Simulation summary

Nb substituting for Zr in ZrWO4 (I41/amd) (1 in 4) was studied in r2SCAN, where its cell length a equals 4.961 Å, its c-axis length equals 10.06 Å, its avg. dopant–NN distance (8 neighbors) equals 2.163 Å and its relative change in mean atomic volume equals -0.853 %. Within r2SCAN, La3PdCu3 (#44) is found to have a cell length a of 3.948 Å, a unit-cell parameter b of 4.375 Å and a c-axis length of 19.35 Å. In the lab, Nb3Si (Pm-3n) shows a = 5.091 Å (A15). Within r2SCAN, Cr3Si-type Nb3Si is found to have a cell length a of 5.099 Å. Within PBEsol, ZnGeCS (#156) is found to have a cell length a of 3.396 Å, a c-axis length of 5.988 Å, a ρ_calc of 5.054 g cm⁻³, a mean nearest-neighbour (NN) spacing of 2.081 Å and an average distance from Ge to its 3 nearest neighbors of 2.025 Å. Te_Sb in B5As3Sb2 (#5) (substituted fraction x = 1/6) was studied in r2SCAN, where its cell length a equals 11.07 Å, its unit-cell parameter b equals 4.978 Å, its c-axis length equals 7.837 Å, its avg. dopant–NN distance (4 neighbors) equals 2.285 Å and its relative change in mean atomic volume equals 0.139 %. Within r2SCAN, Au3Ag7 (P-1) is found to have a cell length a of 4.141 Å, a unit-cell parameter b of 5.783 Å and a c-axis length of 7.647 Å. Within r2SCAN, In_Ag in 2H-AgAlO2 (dopant: In, 12.5%) is found to have a cell length a of 2.880 Å, a c-axis length of 12.41 Å, an avg. dopant–NN distance (2 neighbors) of 2.249 Å and a relative change in mean atomic volume of 1.320 %. IrNi6Cu (#123) was studied in r2SCAN, where its cell length a equals 3.564 Å and its c-axis length equals 7.040 Å. Ni substituting for Co (11-fold site) in MnCo6P4 (P-6m2) (5.56% Ni) was studied in PBEsol, where its cell length a equals 6.454 Å, its c-axis length equals 3.285 Å, its avg. dopant–NN distance (11 neighbors) equals 2.443 Å and its relative change in mean atomic volume equals 0.216 %. Bi_Nb (site 1 of 2) in Ti3Nb2VN6 (#25) (substituted fraction x = 1/8) was studied in r2SCAN, where its cell length a equals 3.055 Å, its unit-cell parameter b equals 4.312 Å, its c-axis length equals 9.144 Å, its avg. dopant–NN distance (6 neighbors) equals 2.311 Å and its relative change in mean atomic volume equals 2.574 %. As measured, CuCNS (R3m) has a = 3.856, c = 16.453 Å (β, 3R, single crystal, X-ray diffraction). 3R beta-CuCNS (#160) was studied in r2SCAN, where its cell length a equals 3.785 Å and its c-axis length equals 16.38 Å. As measured, ScV2Ga4 (I4/mmm) has a = 6.432, c = 5.216 Å (experimental value quoted from Grin et al.). Within r2SCAN, ScV2Ga4 (#139) is found to have a cell length a of 6.449 Å, a c-axis length of 5.150 Å, a ρ_calc of 6.602 g cm⁻³, a mean nearest-neighbour (NN) spacing of 2.594 Å and a smallest interatomic separation of 2.566 Å. Within r2SCAN, Nb_V (next to 8 Pd and 4 V) in V3Pd5 (#65) (substituted fraction x = 1/12) is found to have a cell length a of 7.721 Å, a unit-cell parameter b of 7.843 Å, a c-axis length of 3.772 Å, an avg. dopant–NN distance (12 neighbors) of 2.742 Å and a relative change in mean atomic volume of 1.037 %. ScPt6In (#123) was studied in r2SCAN, where its cell length a equals 4.005 Å, its c-axis length equals 7.990 Å, its ρ_calc equals 17.23 g cm⁻³, its mean nearest-neighbour (NN) spacing equals 2.812 Å and its average distance from Pt to its 12 nearest neighbors equals 2.830 Å. Within r2SCAN, ZrNbSi4 (#22) is found to have a cell length a of 4.963 Å, a unit-cell parameter b of 8.537 Å, a c-axis length of 8.780 Å, a ρ_calc of 5.293 g cm⁻³, a mean nearest-neighbour (NN) spacing of 2.595 Å and an average distance from Zr to its 14 nearest neighbors of 2.926 Å. In_Sn in wurtzstannite Cu2ZnSnS4 (substituted fraction x = 1/4) was studied in r2SCAN, where its cell length a equals 7.587 Å, its unit-cell parameter b equals 6.623 Å, its c-axis length equals 6.312 Å, its avg. dopant–NN distance (4 neighbors) equals 2.470 Å and its relative change in mean atomic volume equals -0.002 %.